First-principles data

W2MoSi6 [C222], +3% uniaxial strain along [100]
functional: MS2
calculated band gap: 0.00 eV

rhombohedral Ti$_2$CN [R-3m], at 10 GPa
functional: rev-vdW-DF2
calculated band gap: 0.00 eV

ilmenite NaBiO$_3$, +5.4% shear strain between [11-20] and [1-100]
functional: BLYP
calculated band gap: 1.21 eV
expt.: unstrained NaBiO3 (R-3): band gap = 2.6 eV

trigonal ordered Mg$_{0.5}$Cd$_{1.5}$CuO$_3$ [P3m1], -0.8% biaxial strain in the (0001) plane
functional: rSCAN
calculated band gap: 0.00 eV

orthorhombic ordered Ba$_{0.5}$Ca$_{0.5}$HfO$_3$ [Pmm2]
functional: HSEsol
calculated band gap: 5.03 eV

tetragonal Nb$_2$CN [P4/mmm], +3% shear strain between [001] and [110]
functional: DFT (PBE)
calculated band gap: 0.00 eV

ScVSi2 [Pmma], at 2.5 GPa
functional: DFT (PBE)
calculated band gap: 0.00 eV

rhombohedral ordered Sc$_{0.375}$Ga$_{0.125}$Al$_{0.5}$N [R-3m]
functional: DFT (LDA)
calculated band gap: 1.23 eV